DFT results

compound; symmetry; system; theory; remark; volume [Å³/atom]; measured
orthorhombic IrCu3Al8; C222, No. 21; -; PBE; -; 15.2; -
rhombohedral TiTaC2; R-3m, No. 166; -; SevenNet-0 (machine-learned potential); -; 10.7; -
trigonal AlTlNP; P3m1, No. 156; -; rev-vdW-DF2; -; 17.7; -
Se; P21/c; -0.5% biaxial strain in the (001) plane; MACE-MPA-0+D3(BJ) (machine-learned potential); -; 31.2; unstrained Se (P21/c): volume 30.13 Å³/atom (diffraction)
cubic LiWO3; Pm-3m, No. 221; -; PBE+U; -; 11.8; -
hexagonal CdIn2GeO6; P-6m2, No. 187; at a pressure of 10 GPa; LDA; -; 11.9; -
Ga2SeS; P3m1; P3m1 order with 0% unlike pairs; PBE+D3(BJ); -; 23.1; -
In2Ga2Se3Te; P3m1; -; PET-OMat-S+D3(BJ) (machine-learned potential); -; 28.3; -
cubic CaAu2Cd; Fm-3m, No. 225; -; optB88-vdW; -; 21.5; -
cubic HgF2; Fm-3m, No. 225; at a pressure of 2.5 GPa; SevenNet-l3i5+D3(BJ) (machine-learned potential); -; 14.3; HgF2 (Fm-3m) at ambient pressure: volume 14.17 Å³/atom (diffraction)
tetragonal RhCuAl2; P4/mmm, No. 123; -; SevenNet-0 (machine-learned potential); doubtful: it relaxed to a cell whose proportions differ from the given one's by over 8%; 13.5; -
Sn3C; P3m1; -; vdW-DF; -; 27.2; -
orthorhombic Ag8SnSe6; -; -; PET-MAD-S 1.6 (machine-learned potential); -; 23.3; volume 22.80 Å³/atom (diffraction)
Ga3AlN2AsP; Cm; -0.75% biaxial strain in the (010) plane; LDA; -; 15.2; -
NbW2MoS8; Pmm2; +3% biaxial strain in the (010) plane; PBE+D3(BJ); -; 18.5; -
trigonal Al3P2As; P3m1, No. 156; uniaxial strain ε = -1.5% along [0001]; MS2; -; 21.1; -
Ge; P63/mmc; -; PET-OMat-S (machine-learned potential); -; 19.4; Ge (Fd-3m): volume 22.63 Å³/atom (diffraction)
BiYO2Te; I4mm; -; r2SCAN; -; 19.7; -
tetragonal Fe2Co3Pd3; P-4m2, No. 115; -; EAM (force field); -; 12.8; -
monoclinic Ga3NPAs; Cm, No. 8; under biaxial strain of -1% in the (001) plane; PBEsol; -; 17.3; -
Sn3SiC4; P-43m; P-42m order; MACE-MPA-0 (machine-learned potential); -; 14.8; -
CuAu-type In0.5Ga0.5As; -; -; LDA; -; 24.7; -
tetragonal Ba2TiSnO6; P4/mmm, No. 123; -; PET-MAD-S 1.6 (machine-learned potential); -; 13.5; -
orthorhombic C; Cmcm, No. 63; -; r2SCAN; -; 6.1; C (Fd-3m): volume 5.67 Å³/atom (diffraction)
rhombohedral BiSc3O6; R3, No. 146; -; BLYP; -; 13.5; -
rhombohedral Al2CS; R3m, No. 160; under biaxial strain of -1.2% in the (0001) plane; PBE; -; 15.4; -
tetragonal GaAl2As3; I-4m2, No. 119; -; PBEsol; -; 22.9; -
trigonal Si3Ge2Sn; P3m1, No. 156; under biaxial strain of -1.2% in the (10-10) plane; SevenNet-0 (machine-learned potential); -; 23.2; -
In3AlN2P2; P3m1; -; PET-OMat-S (machine-learned potential); -; 19.4; -
rhombohedral ordered LiTa0.5Nb0.5S3; R-3, No. 148; uniaxial strain ε = -0.5% along [0001]; SevenNet-0 (machine-learned potential); -; 18.9; -
tetragonal SnHfO4; P-421m, No. 113; uniaxial strain ε = -1.5% along [110]; PBEsol; -; 12.2; -
tetragonal ordered Mg0.5Cd0.25Zn0.25S; P4mm, No. 99; -; MACE-MPA-0 (machine-learned potential); -; 18.4; -